Crystal	Symmetry	experimental value	Functional	r2SCAN gap with SOC [eV]
tetragonal LuBi2O4Br	P4/mmm, #123	-	r2SCAN + SOC	1.67
monoclinic K2SrI2Br2	C2/m, #12	-	r2SCAN + SOC	4.13
orthorhombic C8H7BF3K	Pca21, #29	-	r2SCAN + SOC	3.41
orthorhombic CaZrO3	Pbam, #55	-	r2SCAN + SOC	4.30
rhombohedral SrCa2V2O8	R-3m, #166	-	r2SCAN + SOC	3.90
rhombohedral Na2LiScBr6	R3, #146	-	r2SCAN + SOC	3.47
trigonal Y2Bi4S9	P-3c1, #165	-	r2SCAN + SOC	0.92
rhombohedral Ca3TeO6	R3, #146	-	r2SCAN + SOC	4.17
tetragonal Ti3Pt4Bi4	I-42m, #121	-	r2SCAN + SOC	0.42
triclinic Na3SrB5O10	P-1, #2	-	r2SCAN + SOC	5.25
rhombohedral Y3Ag3TiS8	R-3m, #166	-	r2SCAN + SOC	0.90
Sc4Hf3O12	P1	-	r2SCAN + SOC	4.75
hexagonal Cs4Rb2SbAs	P-6m2, #187	-	r2SCAN + SOC	0.33
monoclinic PSeCl	C2/m, #12	-	r2SCAN + SOC	2.05
orthorhombic AcTeCl	Pnma, #62	-	r2SCAN + SOC	1.43
monoclinic CaPa2Se6	C2/m, #12	-	r2SCAN + SOC	1.49
monoclinic YAgMo2O8	C2/m, #12	-	r2SCAN + SOC	2.53
orthorhombic NaCaVO4	Cmcm, #63	-	r2SCAN + SOC	4.08
Rb3NaF4	I4/mmm	-	r2SCAN + SOC	6.16
K2NiF4-type Sr2SnO4	I4/mmm, #139	Sr2SnO4 (Cmce): optical gap 4.6 eV (roughly, at an unstated temperature, by optical absorption)	r2SCAN + SOC	3.58
monoclinic Mg2ZnO3	Cc, #9	-	r2SCAN + SOC	3.02
orthorhombic K2NaInP2	Ibam, #72	-	r2SCAN + SOC	1.65
monoclinic RbVOBr4	C2, #5	-	r2SCAN + SOC	0.98
monoclinic C10H8Cu2N8	P21/c, #14	-	r2SCAN + SOC	0.85
monoclinic K2MgZrMo4O16	C2/m, #12	-	r2SCAN + SOC	3.59
trigonal ZrSeS	P3m1, #156	ZrSeS (alloy, P-3m1): band gap 1.32 eV (optical absorption)	r2SCAN + SOC	0.81
CaBiTaO6	P-31c	-	r2SCAN + SOC	2.22
KNO3-III	-	-	r2SCAN + SOC	3.62
triclinic MgIn2S4	P-1, #2	-	r2SCAN + SOC	2.17
orthorhombic Ba5Sb4	Cmce, #64	-	r2SCAN + SOC	0.45
monoclinic CsK2LaV2O8	P21/m, #11	-	r2SCAN + SOC	4.14
triclinic MgAl2Si6O16	P1, #1	-	r2SCAN + SOC	5.46